First-principles data

CrNi2PtN (P4/mmm) by PET-OMat-S (machine-learned potential) → volume 11.3 Å^3/atom
monoclinic nickel diphosphide (C2/c), (010)-plane biaxial strain: +1.5% by vdW-DF-cx → volume 14.8 Å^3/atom [lab value: unstrained NiP2 (C2/c): volume = 14.59 Å³/atom (diffraction)]
MgZn3S3Se (Amm2) by SevenNet-l3i5 (machine-learned potential) → volume 21.8 Å^3/atom
YSeCl (F-43m) by SevenNet-0+D3(BJ) (machine-learned potential) → volume 24.8 Å^3/atom
ScNb2Mn3 (P4/mmm) by DFT (PBEsol) → volume 14.3 Å^3/atom
Cs2BaCa2Se4 (C2/m) by r2SCAN meta-GGA → volume 39.5 Å^3/atom
Al4NAs2Sb (I-4) by r2SCAN meta-GGA → volume 20.2 Å^3/atom
yttrium dialuminide (P6/mmm), (0001)-plane biaxial strain: +1% by MS-B86bl → volume 21.4 Å^3/atom
Te (P3121) by PET-OMAD-S (machine-learned potential) → volume 31.8 Å^3/atom [lab value: volume = 33.99 Å³/atom (diffraction)]
Al2BAs3 (Imm2), (100)-plane biaxial strain: +1% by HSE06 hybrid DFT → volume 19.8 Å^3/atom
Sr4In6O12Te (I-43m) by LC-ωPBE → volume 23.1 Å^3/atom
AlSiCN (P3m1), (0001)-plane biaxial strain: -2.4% by r2SCAN meta-GGA → volume 10.0 Å^3/atom
Cd2Hg2SSe2Te (Amm2) by DFT (PBEsol) → volume 29.0 Å^3/atom
CdZn3Te4 (Amm2) by Stillinger-Weber (force field) → volume 29.7 Å^3/atom
BaSrZn2 (P4/mmm) by r2SCAN meta-GGA → volume 31.6 Å^3/atom
In2NAs (P-4m2) by DFT-LDA → volume 20.3 Å^3/atom